First-principles data

Q: What does DFT (PBE) give for Cu3Au-type Pt3Pb?
A: The shear modulus is 43 GPa and the tensile modulus is 118 GPa.

Task: estimate the r2SCAN meta-GGA result for K9Te (P4/nmm, tetragonal).
Answer: ΔH_f -0.32 eV/atom

Q: What does r2SCAN meta-GGA give for NaFe4As2 (P4_2/mnm, tetragonal)?
A: The maximum local magnetic moment is 2.80 Bohr magnetons, the spontaneous magnetization is 0.00 T, the absolute value of the spin polarization at E_F is 0.0 % and the E(lowest non-FM order) − E(FM) is -52 meV per magnetic atom.

Task: estimate the r2SCAN+U+rVV10 result for Mn2FeCl6 (C2/m).
Answer: volume 22.4 Å3/atom

Task: estimate the r2SCAN meta-GGA result for CsAu (Pnma).
Answer: net spin moment 0.00 μB/atom

Q: What does r2SCAN+U give for lithium iron(III) oxide (Immm, orthorhombic)?
A: The net spin moment is 0.00 μB/atom.

Q: What does r2SCAN meta-GGA give for Sc4CSb2 (I4/mmm, tetragonal)?
A: The ΔH_f is -0.99 eV/atom.

Q: What does r2SCAN+rVV10 give for PbGeTe3 (P-31m)?
A: The ρ_calc is 6.74 g cm⁻³, the decomposition energy (negative if stable) is 41 meV per atom, the cohesive energy is 3.11 eV/atom and the DOS(E_F) is 0.56 per eV per atom.

Task: estimate the HSE06 hybrid DFT result for BaPb2WO6 (P2_1/m, monoclinic).
Answer: calculated minimum direct energy gap 3.75 eV

Q: What does r2SCAN meta-GGA give for RhPtB (Fdd2)?
A: The ΔH_f is -0.34 eV/atom.

Q: What does r2SCAN meta-GGA give for Li8Hg3S6 (C2, monoclinic)?
A: The net spin moment is 0.00 μB/atom.

Q: What does DFT (PBE) give for ThCr2Si2-type PrCo2Si2 (I4/mmm, tetragonal)?
A: The shear modulus is 84.8 GPa and the tensile modulus is 209 GPa.

Task: estimate the DFT (PBE) result for LiFePd6 (Fm-3m, cubic).
Answer: ρ_calc 9.96 g cm⁻³, decomposition energy (negative if stable) -8 meV per atom, cohesive energy 3.79 eV/atom and DOS(E_F) 1.01 per eV per atom

Experimentally, Ba2As (I4/mmm) has a volume of 38.07 Å³/atom (diffraction).
Task: estimate the r2SCAN+rVV10 result for Ba2As (I4/mmm, tetragonal).
Answer: volume 37.1 Å3/atom

Task: estimate the DFT (PBE) result for TmAlO3 (Pnma, orthorhombic).
Answer: ρ_calc 7.94 g cm⁻³ and decomposition energy (negative if stable) 19 meV per atom

Task: estimate the PBE with spin-orbit coupling, by independent particles and with the shift to HSE06's gap result for demicheleite-(Cl) (BiSCl) (Pnma) (gap: HSE06, wavelength: 900, thickness: 500).
Answer: high-frequency dielectric constant in the independent-particle approximation with spin-orbit coupling 8.45